DFT results

high quartz (SiO₂), +1.2% biaxial strain in the (0001) plane
functional: Tersoff (force field)
mean atomic volume: 14.4 Å³/atom
observed: unstrained SiO2 (P6222): volume 13.23 Å³/atom (diffraction)

TiSiC2 in P63mc, -3% uniaxial strain along [0001]
functional: PBE
mean atomic volume: 11.6 Å³/atom

Mg₂ZnO₃ in P3̄m1, trigonal
functional: PBEsol
cell length a: 2.997 angstrom
length of lattice vector c: 7.308 angstrom
ρ: 4.733 g/cc
nearest-neighbor distance averaged over all atoms: 2.106 angstrom
minimum distance from Zn to its nearest neighbors: 2.138 angstrom
maximum distance from Zn to its first-shell neighbors: 2.138 angstrom

CsCl-type ZrCu
functional: PBE
bulk elastic modulus: 118 GPa
observed: ZrCu (amorphous): bulk modulus 101.2 GPa (metallic glass)

Al4P2AsSb in Pmm2, +1.5% uniaxial strain along [001]
functional: SevenNet-0 (machine-learned potential)
mean atomic volume: 23.3 Å³/atom

GeSi₂C₃ in P6₃mc, hexagonal, -1.6% biaxial strain in the (11-20) plane
functional: HSEsol
theoretical VBM–CBM gap: 2.55 eV

CdZnW₂O₈ in P2, monoclinic, +1.6% uniaxial strain along [001], other dimensions held
functional: PBE
average electron effective mass: 1.74 m0

HfRuMoN₃ in I4mm, tetragonal
functional: MACE-MPA-0 (machine-learned potential)
remark: doubtful: it relaxed to a cell whose proportions differ from the given one's by over 8%
mean atomic volume: 10.7 Å³/atom

ZnAl₂SnO₆ in P3̄m1, trigonal, -1% biaxial strain in the (0001) plane
functional: B3LYP
theoretical smallest valence-to-conduction band gap at the same k-point: 0.651 eV

SrCaHfAlO₆ in F4̄3m, cubic
functional: PBE
cell length a: 7.901 angstrom
ρ: 5.780 g/cc
nearest-neighbor distance averaged over all atoms: 2.091 angstrom
minimum distance from O to its nearest neighbors: 1.895 angstrom
maximum distance from O to its first-shell neighbors: 2.056 angstrom

CaNiGeH in P4/nmm
functional: PET-OMat-S (machine-learned potential)
mean atomic volume: 15.4 Å³/atom
observed: volume 15.56 Å³/atom (diffraction)

In in I4/mmm, at 1 GPa
functional: PBE
DOS within ~0.2 eV of EF: 0.462 states/eV per atom
Fermi velocity averaged over the Fermi surface: 14.61 10⁵ m/s
direction-averaged ωp: 10.29 eV
Drude ħω_p (ab-plane component): 10.40 eV
Drude plasma frequency for light polarized along c: 10.05 eV
bulk resistivity × MFP, directional mean: 7.309 10⁻¹⁶ Ω m²
observed: In (I4/mmm) at ambient pressure: plasma energy 10.9 eV (unrestricted Drude plus two-Lorentz fit)